Calculated properties

* TaVN2 (P-6m2): PET-OMAD-S (machine-learned potential) volume 9.6 Å3/atom
* In4NAs3 (Amm2): PET-OMAD-S (machine-learned potential) volume 24.7 Å3/atom
* W3MoGe3Si5 (Cm), +1.6% uniaxial strain along [001]: DFT-PBE volume 14.5 Å3/atom
* B1 sodium bromide: PBE+SOC volume 27.6 Å3/atom; vs observed: volume = 26.64 Å³/atom (diffraction)
* NaZnGa<sub>8</sub> (C2/m): PET-MAD-S 1.6 (machine-learned potential) volume 19.5 Å3/atom
* MgS (P63mc), -0.75% biaxial strain in the (11-20) plane: DFT-PBEsol volume 22.4 Å3/atom; vs observed: unstrained MgS (Fm-3m): volume = 17.61 Å³/atom (diffraction)
* Li<sub>2</sub>Ag<sub>3</sub>In<sub>3</sub> (Cm), +3% isotropic strain within the (001) plane: PET-OMAD-S (machine-learned potential) volume 18.7 Å3/atom
* ordered Ga<sub>0.5</sub>Al<sub>0.5</sub>P (P3m1), uniaxially strained by -0.75% along [11-20]: PBE+D3 volume 20.7 Å3/atom